{"formula": "Li3NbSe4 (1 1 0)", "sg": "Pna21, #33", "xc": "r2SCAN+rVV10", "surface energy [J/m²]": 0.33}
{"formula": "ordered ScSb0.25As0.75", "sg": "Pmm2, #25", "case": "no spin", "xc": "r2SCAN+rVV10", "density [g/cm³]": 4.97, "cohesive energy [eV/atom]": 4.77, "states at Fermi level [per eV per atom]": 0.27}
{"formula": "Ta6Co16Si7", "sg": "Fm-3m, #225", "xc": "r2SCAN meta-GGA", "shear modulus [GPa]": 141, "Young's modulus [GPa]": 356}
{"formula": "W2Si3", "sg": "I4/mmm, #139", "xc": "r2SCAN meta-GGA", "bulk modulus [GPa]": 236}
{"formula": "pyrochlore Lu2Ti2O7", "sg": "Fd-3m", "xc": "r2SCAN meta-GGA", "formation energy [eV per atom]": -3.60}
{"formula": "Ni3Ge2Si", "sg": "Pmmn, #59", "xc": "r2SCAN meta-GGA", "bulk modulus [GPa]": 160}
{"formula": "MgCoGa2 (0 1 1)", "sg": "Pnma, #62", "case": "no spin", "xc": "r2SCAN meta-GGA", "work function [eV]": 3.80}
{"formula": "CuSe", "sg": "P63mc", "case": "(11-20) surface", "xc": "r2SCAN meta-GGA", "work function [eV]": 5.31}
{"formula": "CsLa4Zn2GeAsO5", "sg": "P2/m, #10", "xc": "r2SCAN meta-GGA", "formation energy [eV per atom]": -2.42}
{"formula": "MgAl2As2Te", "sg": "Cmc21, #36", "xc": "r2SCAN meta-GGA", "density [g/cm³]": 3.77, "energy above competing phases [meV/atom]": 75, "cohesive energy [eV/atom]": 3.51}
{"formula": "CaEr3Co7Si7", "sg": "P4/nmm", "xc": "a learned potential, on slabs that it relaxed and DFT didn't", "mean surface energy of the equilibrium shape, from slabs that a learned potential relaxed and DFT didn't [J/m²]": 1.15, "share of the equilibrium shape on its main form of face, from slabs that a learned potential relaxed and DFT didn't [%]": 64, "flatness of the equilibrium shape, from slabs that a learned potential relaxed and DFT didn't": 3.75, "elongation of the equilibrium shape, from slabs that a learned potential relaxed and DFT didn't": 1, "sphericity of the equilibrium shape, from slabs that a learned potential relaxed and DFT didn't": 0.70}
{"formula": "Ti8W17Al7", "sg": "Fm-3m", "case": "(211) surface", "xc": "r2SCAN meta-GGA", "surface energy [J/m²]": 2.78}
{"formula": "Cs6AgI5", "sg": "P-3m1, #164", "xc": "r2SCAN+rVV10", "volume [Å³ per atom]": 46.0}
{"formula": "LiInSe2", "sg": "I41/amd, #141", "xc": "r2SCAN meta-GGA", "calculated band gap [eV]": 0.78, "measured": "LiInSe2 (Pna21): band gap = 2.8 eV (295 K, optical absorption)"}
{"formula": "alpha-FeP4", "sg": "P21/c, #14", "case": "interstitial helium atom", "xc": "r2SCAN meta-GGA", "change of the cell's net moment with one He atom added [μB]": 0.00}
{"formula": "ordered WSiSe0.5S3.5", "sg": "Pc, #7", "xc": "an optimally tuned hybrid (PBE-based, with a spin-orbit correction)", "calculated excess of the least direct gap over the band gap, by the optimally tuned hybrid [eV]": 0.00}
{"formula": "RhCd", "sg": "Pm-3m, #221", "xc": "r2SCAN meta-GGA", "formation energy [eV per atom]": -0.11}
{"formula": "Ca2OS", "sg": "R-3m, #166", "xc": "HSEsol", "calculated least direct gap [eV]": 4.03, "density [g/cm³]": 3.03, "energy above competing phases [meV/atom]": 149}
{"formula": "Cu4Au2Te", "sg": "P4/nmm, #129", "xc": "r2SCAN meta-GGA", "remark": "with spin-orbit coupling", "energy above competing phases [meV/atom]": 43}
{"formula": "Ni25RhPd5AuGe30BAs (0 0 1)", "sg": "Pm, #6", "case": "no spin", "xc": "r2SCAN meta-GGA", "surface energy [J/m²]": 1.29}
{"formula": "UPt5Cd2", "sg": "P4/mmm", "xc": "r2SCAN meta-GGA", "shear modulus [GPa]": 50, "Young's modulus [GPa]": 137}
{"formula": "LiCdAlF6", "sg": "P6322", "xc": "r2SCAN+rVV10", "shear modulus [GPa]": 37, "Young's modulus [GPa]": 98}
{"formula": "Co2SiP", "sg": "P21/c", "case": "(210) surface", "xc": "PET-MAD, on structures that it relaxed and DFT didn't", "remark": "on (210), O next to Si, H to P", "barrier to splitting adsorbed H2O by a learned potential, which relaxed the structures [eV]": 0.30, "transition-state energy for splitting H2O by a learned potential, which relaxed the structures [eV]": -0.57, "energy of H2O's fragments side by side by a learned potential, which relaxed the structures [eV]": -2.02}
{"formula": "Hf2N3H2", "sg": "R-3m", "xc": "rev-vdW-DF2", "net magnetic moment [μB per atom]": 0.00}
{"formula": "SrCaSiO4 (0 0 1)", "sg": "Pnma, #62", "xc": "r2SCAN meta-GGA", "surface energy [J/m²]": 1.16}
{"formula": "Ti4C3N", "sg": "R-3m", "case": "dilute Cu solute", "xc": "r2SCAN meta-GGA", "heat of solution of Cu [eV]": 2.58, "heat of solution of Cu at saturation [eV]": 2.58, "change of volume by one atom of Cu [Å³]": 9.9, "excess of the heat at saturation over that from the element [eV]": 0.00}
{"formula": "SrMgO2", "sg": "Pnma, #62", "xc": "TDDFT on the F centre (PBE0, in an embedded cluster)", "mean energy of the F centre's absorption band by TDDFT [eV]": 4.05, "photon energy of the lowest part of the F centre's band by TDDFT [eV]": 3.75, "splitting of the F centre's band by TDDFT [eV]": 0.76}
{"formula": "skippenite (Bi2TeSe2)", "sg": "R-3m", "xc": "r2SCAN+rVV10", "bulk modulus [GPa]": 33}
{"formula": "CsHTe", "sg": "Pnna, #52", "xc": "HSE06 hybrid DFT", "calculated band gap [eV]": 3.11}
{"formula": "Ba3Sn(PF6)8", "sg": "Amm2, #38", "xc": "HSE06+D3", "volume [Å³ per atom]": 15.0}
{"formula": "Tb2Ni2Zn (1 1 2)", "sg": "Immm, #71", "case": "no spin", "xc": "r2SCAN meta-GGA", "surface energy [J/m²]": 1.28}
{"formula": "In8Ga24O47Te", "sg": "P1, #1", "xc": "HSE06 hybrid DFT", "volume [Å³ per atom]": 11.7}